At the r2SCAN meta-GGA level, zinc replacing germanium (Zn(Ge)) in Cu2Sb-type AlGeMn (P4/nmm, No. 129) (1/8 substitution) shows a cell length a of 3.834 angstrom, a c lattice constant of 6.003 angstrom, a ⟨dNN⟩ (dopant site, 9-fold coordination) of 2.586 angstrom and a relative change in volume per atom of -0.825 %.
According to r2SCAN meta-GGA, cobalt replacing nickel (Co(Ni)) in B20 NiSi (P2_13, No. 198) (doped with 25% cobalt) has a cell length a of 4.434 angstrom, a ⟨dNN⟩ (dopant site, 7-fold coordination) of 2.366 angstrom and a relative change in volume per atom of -2.039 %.
At the DFT (PBEsol) level, Ta5MoMn2Ga4C4 (P3m1) (middle pair) shows a cell length a of 6.103 angstrom, a c lattice constant of 12.97 angstrom and a minimum Mo–Mo separation of 4.272 angstrom.
At the r2SCAN meta-GGA level, As substituting for O in 2H-YCuO2 (P63/mmc) (1 in 16) shows a cell length a of 3.542 angstrom, a c lattice constant of 11.37 angstrom, a mean separation between the doped site and its nearest neighbour (NN) of 2.253 angstrom and a relative change in volume per atom of 0.547 %.
According to HSE06 hybrid DFT, Se substituting for S in AgCNS (Pnnm) (1 in 16) has a cell length a of 7.218 angstrom, a b of 11.49 angstrom, a c lattice constant of 4.284 angstrom, a mean separation between the doped site and its nearest neighbour (NN) of 1.815 angstrom and a relative change in volume per atom of 0.771 %.
At the r2SCAN meta-GGA level, Co3Ni2Ru2 (R3m, No. 160) shows a cell length a of 2.566 angstrom and a c lattice constant of 43.48 angstrom.
According to r2SCAN meta-GGA, ruthenium replacing lithium (Ru(Li)) in ferroelectric LiO3Ta (R3c, No. 161) (1/8 substitution) has a cell length a of 5.117 angstrom, a c lattice constant of 13.97 angstrom, a ⟨dNN⟩ (dopant site, 6-fold coordination) of 2.128 angstrom and a relative change in volume per atom of 0.436 %.
At the r2SCAN meta-GGA level, copper replacing zinc (Cu(Zn)) (next to 4 Se) in SSe2Zn3 (P31m, No. 157) (1/18 substitution) shows a cell length a of 6.785 angstrom, a c lattice constant of 6.481 angstrom, a ⟨dNN⟩ (dopant site, 4-fold coordination) of 2.393 angstrom and a relative change in volume per atom of -0.653 %.
According to r2SCAN meta-GGA, lead replacing germanium (Pb(Ge)) (site 2 of 2) in Ge2La5Sb (Fmmm, No. 69) (1/8 substitution) has a cell length a of 11.89 angstrom, a b of 11.91 angstrom, a c lattice constant of 14.09 angstrom, a ⟨dNN⟩ (dopant site, 9-fold coordination) of 3.327 angstrom and a relative change in volume per atom of 0.887 %.
At the HSE06+D3 level, In2S3 (Cmc2_1, No. 36) shows a cell length a of 3.937 angstrom, a b of 19.30 angstrom, a c lattice constant of 6.363 angstrom, a density of 4.477 g/cc, an average nearest-neighbor distance of 2.472 angstrom and a mean interlayer distance of 9.648 angstrom. As measured, In2S3 (β, I41/amd) has a density of 4.63 g/cm³ (300 K).
According to r2SCAN meta-GGA, CdPb2Te3 (Immm, No. 71) has a cell length a of 4.497 angstrom, a b of 6.464 angstrom, a c lattice constant of 13.47 angstrom, a density of 7.716 g/cc, an average nearest-neighbor distance of 3.118 angstrom and an average distance from Te to its 6 nearest neighbors of 3.198 angstrom.
At the r2SCAN meta-GGA level, Sb substituting for Se (next to 3 Cd and 1 Mg) in MgCd6ZnSe8 (I-4m2) (1 in 16) (remark: doubtful: the k-mesh, or the interpolation on it, may be too coarse) shows a cell length a of 8.556 angstrom and a c lattice constant of 12.28 angstrom.
According to r2SCAN meta-GGA, Cu3PtZn4 (Pmma, No. 51) has a cell length a of 8.608 angstrom, a b of 5.410 angstrom and a c lattice constant of 4.461 angstrom.
At the r2SCAN meta-GGA level, AgAu2Te4 (C2/c, No. 15) shows a cell length a of 10.38 angstrom, a b of 14.32 angstrom and a c lattice constant of 7.340 angstrom.
At the HSE06 hybrid DFT level, vanadium replacing niobium (site 2 of 2) in GeNb2O6 (Cc, No. 9) (1/8 substitution) shows a cell length a of 16.74 angstrom, a b of 4.839 angstrom, a c lattice constant of 5.557 angstrom, a ⟨dNN⟩ (dopant site, 6-fold coordination) of 1.936 angstrom and a relative change in volume per atom of -1.431 %.
According to r2SCAN meta-GGA, ZrTiC (C2/m) has a cell length a of 10.43 angstrom, a b of 3.223 angstrom, a c lattice constant of 5.556 angstrom, a density of 5.481 g/cc, an average nearest-neighbor distance of 2.178 angstrom and a cell angle beta (conventional cell) of 101.2 °.
At the HSE06 hybrid DFT level, AlAs4In3 (Cm, No. 8) shows a cell length a of 7.347 angstrom, a b of 4.242 angstrom and a c lattice constant of 27.84 angstrom.
According to DFT (PBEsol), Ti substituting for Zr in ZrCo2Al (Fm-3m) (1 in 8) has a cell length a of 5.967 angstrom, a ⟨dNN⟩ (dopant site, 8-fold coordination) of 2.515 angstrom and a relative change in volume per atom of -1.401 %.
According to r2SCAN meta-GGA, AuNSr (P4/nmm, No. 129) has a cell length a of 3.773 angstrom, a c lattice constant of 8.037 angstrom, a density of 8.666 g/cc, an average nearest-neighbor distance of 2.208 angstrom and an average distance between each Au atom and its closest neighbour of 2.038 angstrom.
At the HSE06 hybrid DFT level, Cl6Cs2LiRh (P-3m1, No. 164) shows a cell length a of 7.314 angstrom and a c lattice constant of 6.134 angstrom.
According to r2SCAN meta-GGA, zinc replacing aluminum (Zn(Al)) (site 2 of 4) in Al8BaCa3 (Cm, No. 8) (1/24 substitution) has a cell length a of 9.935 angstrom, a b of 5.724 angstrom, a c lattice constant of 9.970 angstrom, a ⟨dNN⟩ (dopant site, 6-fold coordination) of 2.799 angstrom and a relative change in volume per atom of -0.315 %.
At the r2SCAN meta-GGA level, zirconium replacing yttrium (Zr(Y)) (site 2 of 3) in Ge2O12Y5 (C2/m, No. 12) (1/10 substitution) shows a cell length a of 12.18 angstrom, a b of 5.720 angstrom, a c lattice constant of 7.146 angstrom, a ⟨dNN⟩ (dopant site, 7-fold coordination) of 2.191 angstrom and a relative change in volume per atom of -1.451 %.
At the r2SCAN meta-GGA level, Ge3I5La6 (P-1, No. 2) shows a cell length a of 4.464 angstrom, a b of 10.03 angstrom and a c lattice constant of 12.16 angstrom.
According to DFT (PBEsol), CaGeO3 perovskite (Pnma, No. 62) has a cell length a of 5.304 angstrom, a b of 7.454 angstrom and a c lattice constant of 5.260 angstrom. As measured, it has a = 5.269, b = 7.445, c = 5.261 Å (diffraction, on the paper's own axes).
According to HSE06 hybrid DFT, CdO (I4/m, No. 87) has a cell length a of 9.066 angstrom, a c lattice constant of 3.764 angstrom, a density of 5.514 g/cc, an average nearest-neighbor distance of 2.122 angstrom and a smallest interatomic separation of 2.122 angstrom. When CdO (cubic, Fm-3m) is measured, the density is 8150 kg/m³, or 8.15 g/cm³ (298 K).
According to r2SCAN meta-GGA, WPt9Cu2 (P4/mmm) has a cell length a of 3.899 angstrom and a c lattice constant of 11.61 angstrom.
According to r2SCAN meta-GGA, Al3Au8La3 (P-1, No. 2) has a cell length a of 4.605 angstrom, a b of 8.688 angstrom and a c lattice constant of 8.758 angstrom.
According to DFT (PBEsol), O3Sr2Zn (Immm, No. 71) has a cell length a of 3.459 angstrom, a b of 3.972 angstrom, a c lattice constant of 12.87 angstrom, a density of 5.421 g/cc, an average nearest-neighbor distance of 2.165 angstrom and an average distance from Zn to its 4 nearest neighbors of 2.008 angstrom.
At the r2SCAN meta-GGA level, AgF6Na (R-3, No. 148) shows a cell length a of 5.071 angstrom and a c lattice constant of 14.61 angstrom.
At the DFT (PBEsol) level, platinum replacing iron (Pt(Fe)) in Fe3Sn (P6_3/mmc, No. 194) (1/18 substitution) shows a cell length a of 5.380 angstrom, a c lattice constant of 4.288 angstrom, a ⟨dNN⟩ (dopant site, 12-fold coordination) of 2.698 angstrom and a relative change in volume per atom of 1.819 %.
At the r2SCAN meta-GGA level, FeMn2Ni7Pt2 (Cmmm, No. 65) shows a cell length a of 5.155 angstrom, a b of 15.50 angstrom and a c lattice constant of 3.610 angstrom.
According to DFT (PBEsol), BaZn2 (Imma) has a cell length a of 4.923 angstrom, a b of 7.979 angstrom, a c lattice constant of 7.449 angstrom, a density of 6.086 g/cc, an average nearest-neighbor distance of 2.872 angstrom and a smallest interatomic separation of 2.680 angstrom.